{"compound": "ZrN", "space_group": "P63/mmc", "system": "started as NiAs type", "experimental value": "ZrN (phase not stated): density = 7.09 g/cm³ (cubic)", "method": "DFT (PBEsol)", "lattice parameter along the a axis [Å]": 3.171, "c-axis lattice parameter [Å]": 5.644, "ρ [g cm⁻³]": 7.112, "average nearest-neighbor distance [Å]": 2.311, "shortest distance between zirconium and a neighbouring atom [Å]": 2.311}
{"compound": "V4CP2", "space_group": "P-62m", "method": "SCAN", "electronic density of states near the Fermi level (within about 0.4 eV) [states/eV per atom]": 0.610}
{"compound": "Al2AsBi", "space_group": "R3m", "system": "using the Al2AsSb cell parameters", "method": "DFT (PBEsol)", "lowest zone-center optical phonon frequency (negative if imaginary) [cm-1]": 38.39}
{"compound": "ZnMgO2", "space_group": "P3m1", "experimental value": "ZnMgO2 (alloy, P63mc): band gap = 4.5 eV (film)", "method": "GW (G0W0@LDA)", "theoretical energy band gap [eV]": 3.7}
{"compound": "MoWS4", "system": "freestanding sheet", "method": "DFT (PBEsol)", "theoretical energy band gap [eV]": 1.7}
{"compound": "fluorite MgF2", "system": "-3% strain along [110], no Poisson relaxation", "experimental value": "unstrained MgF2 (P42/mnm): optical gap = 11.8 eV (single crystal, approximate one-photon absorption edge)", "method": "vdW-DF-cx", "theoretical minimum direct energy gap [eV]": 6.990}
{"compound": "Mg3SSe2", "space_group": "P3m1", "system": "-0.5% uniaxial deformation along [11-20]", "method": "rev-vdW-DF2", "theoretical energy band gap [eV]": 2.5}
{"compound": "AlGaSb2", "space_group": "Cm", "system": "(001) in-plane biaxial strain of -2%", "method": "AM05", "electronic density of states near the Fermi level (within about 0.2 eV) [states/eV per atom]": 0.383, "elastic strain energy [meV atom⁻¹]": 7.021, "mean in-plane stress σ∥ (positive = tensile) [GPa]": -2.494}
{"compound": "GaN", "space_group": "P63/mmc", "experimental value": "GaN (wurtzite, P63mc): static permittivity = 9", "method": "DFT (PBEsol)", "low-frequency dielectric constant": 53}
{"compound": "L12 Zn3Nb", "method": "DFT (PBEsol)", "lowest zone-center optical phonon frequency (negative if imaginary) [cm-1]": 148.8}
{"compound": "wurtzite GaAs", "space_group": "P63mc", "experimental value": "GaAs (F-43m): volume = 22.59 Å³/atom (diffraction)", "method": "GFN1-xTB (tight binding)", "mean atomic volume [Å^3/atom]": 24}
{"compound": "InN", "experimental value": "formation enthalpy = -17 kJ/mol", "method": "DFT (PBE)", "formation enthalpy [eV/atom]": 0.1}
{"compound": "ReTiSr2O6", "space_group": "Fm-3m", "method": "DFT (PBEsol)", "total magnetic moment per atom [μ_B/atom]": 0.0}
{"compound": "tetragonal AuCsI3", "space_group": "I4/mmm", "experimental value": "volume = 41.49 Å³/atom (297 K, diffraction)", "method": "DFT (r2SCAN)", "mean atomic volume [Å^3/atom]": 43}
{"compound": "NiPtRu2Ge4", "space_group": "Pm", "system": "(001)-plane biaxial strain: +1.6%, cell clamped out of plane", "method": "DFT (PBE)", "average nearest-neighbor distance [Å]": 2.472, "shortest Ge–neighbor distance in the first coordination shell [Å]": 2.431, "distance from germanium to the furthest atom in its first coordination sphere [Å]": 2.955}
{"compound": "Zn3PbSeSTe2", "space_group": "Cm", "method": "PET-OMat-S (machine-learned potential)", "mean atomic volume [Å^3/atom]": 28}
{"compound": "Zn2HgPSb", "space_group": "P4mm", "method": "DFT (LDA)", "mean atomic volume [Å^3/atom]": 22}
{"compound": "PdTe2", "space_group": "P-3m1", "method": "r²SCAN+rVV10", "electronic density of states near the Fermi level (within about 0.2 eV) [states/eV per atom]": 0.463, "Fermi velocity averaged over the Fermi surface [10⁵ m/s]": 6.753}
{"compound": "GaIn3P2As2", "space_group": "Cm", "system": "(001) in-plane biaxial strain of +1.5%", "method": "DFT (PBEsol)", "lattice parameter along the a axis [Å]": 13.98, "lattice parameter b [Å]": 4.216, "c-axis lattice parameter [Å]": 7.110, "ρ [g cm⁻³]": 5.049, "average nearest-neighbor distance [Å]": 2.489, "shortest P–neighbor distance in the first coordination shell [Å]": 2.382}
{"compound": "Y2AlBN4", "space_group": "Cm", "system": "at 10 GPa", "method": "GLLB-SC", "remark": "doubtful", "hole effective mass (harmonic mean over directions) [m_0]": 2.289}
{"compound": "Hf3N2O3", "space_group": "Cmcm", "method": "optB88-vdW", "theoretical energy band gap [eV]": 3.2}
{"compound": "rock-salt BaSe", "space_group": "Fm-3m", "method": "DFT (PBE)", "hole effective mass (harmonic mean over directions) [m_0]": 0.480}
{"compound": "CdZnTe2", "space_group": "P-4m2", "system": "(001) in-plane biaxial strain of +2.4%", "method": "PET-OMat-S (machine-learned potential)", "remark": "without LO-TO splitting", "ω_max(Γ) [cm-1]": 155}
{"compound": "Ni2Pt3Co2Ru", "space_group": "P4mm", "method": "DFT (PBEsol)", "ρ [g cm⁻³]": 15.17, "average nearest-neighbor distance [Å]": 2.579, "lattice parameter along the a axis [Å]": 2.644, "average distance from the Ru site to its 12 nearest neighbors [Å]": 2.569}